First-principles data

Task: estimate the BKS (force field) result for high quartz (SiO2) (+3% strain applied along the [1-100] axis).
Answer: atomic volume 13.9 Å³ per atom
Experimentally, unstrained SiO2 (P6222) has a volume of 13.23 Å³/atom (diffraction).

Q: What does DFT-r2SCAN give for TaNbCN (P4/mmm) (+4.5% strain applied along the [001] axis)?
A: The cell parameter a is 3.115 Å, the lattice constant c is 4.648 Å, the mass per unit volume is 11.04 g/cm3, the mean nearest-neighbour (NN) spacing is 2.202 Å, the shortest Nb–neighbor distance in the first coordination shell is 2.202 Å and the longest Nb bond length in the first coordination shell is 2.324 Å.

Q: What does WC give for NbMoV2O8 (Pmmm)?
A: The density of states N(E) averaged over approximately EF ± 0.4 eV is 0.556 states/eV per atom, the degree of spin polarisation around EF is 51.56 % and the largest single-site spin moment (m_max) is 1.457 Bohr magnetons.

Q: What does DFT-HSE06 give for a nanosheet of Mo3Se5S (in-plane strain: +0.75%, biaxial) (remark: doubtful)?
A: The IP is 5.96 eV.

Q: What does DFT-PBEsol give for GaAlAsSb (P3m1)?
A: The Voigt–Reuss–Hill shear modulus is 34.04 GPa, the Young's modulus E in the Hill approximation is 86.02 GPa, the c11 is 111.8 GPa, the c12 is 40.69 GPa and the c13 is 28.17 GPa.

Task: estimate the PET-OMat-S (machine-learned potential) result for ScTe2Sb3Se (R3m) (remark: doubtful: it relaxed to a cell whose proportions differ from the given one's by over 8%).
Answer: atomic volume 29.2 Å³ per atom

Q: What does DFT-PBEsol give for Ti4TaNb2Al9 (Pmmm)?
A: The density of states N(E) averaged over approximately EF ± 0.4 eV is 0.598 states/eV per atom.

Task: estimate the PBE+U result for LiPbV2F9 (C2/c).
Answer: atomic volume 14.0 Å³ per atom